Computed values

rhombohedral Hg3 S1 Se3 Zn1 (space group R3m, rhombohedral); Stillinger-Weber (force field); bulk modulus 59 GPa
cubic Al1 P1 (space group F-43m, cubic), keeping the AlAs lattice; MACE-MPA-0+D3(BJ) (machine-learned potential); bulk modulus 63 GPa; vs expt.: unstrained Al1 P1 (F-43m): bulk modulus = 95 GPa
hexagonal Mo1 N2 Zr1 (space group P-6m2, hexagonal); PET-OMAD-S (machine-learned potential); bulk modulus 277 GPa
cubic ScN; PBE; bulk modulus 199 GPa; vs expt.: bulk modulus = 221 GPa (powder, synchrotron XRD in a diamond anvil cell to 53.9 GPa)
cubic perovskite RbCaF3; PBEsol; bulk modulus 54 GPa; vs expt.: bulk modulus = 50 GPa (295 K, high-pressure neutron powder diffraction)
monoclinic Mg1 Se4 Zn3 (space group Cm, monoclinic); PBEsol; bulk modulus 59 GPa
trigonal Hg1 Mg3 O6 Zn2 (space group P3m1, trigonal); MACE-MPA-0 (machine-learned potential); bulk modulus 109 GPa
hexagonal Hf1 N2 W1 (space group P-6m2, hexagonal); vdW-DF-cx; bulk modulus 313 GPa
trigonal Al3 As2 Sb1 (space group P3m1, trigonal); PBE; bulk modulus 60 GPa
HfTiSi4 (space group F222); PET-OMat-S (machine-learned potential); bulk modulus 134 GPa
SnSi3C4 (space group P3m1); PBEsol; bulk modulus 193 GPa
CoPtAl2 (space group Fm-3m); optB88-vdW; bulk modulus 176 GPa